Simulation summary

In experiments on BaCuN (C2/c), the volume is 20.67 Å³/atom (diffraction). Within r2SCAN, BaCuN in P4$_{2}$/mmc is found to have an average volume per atom of 20 Å³ per atom. Within r2SCAN+D4, SbSI$_{3}$Cl$_{6}$ in R$\bar{3}$m is found to have an average volume per atom of 32 Å³ per atom.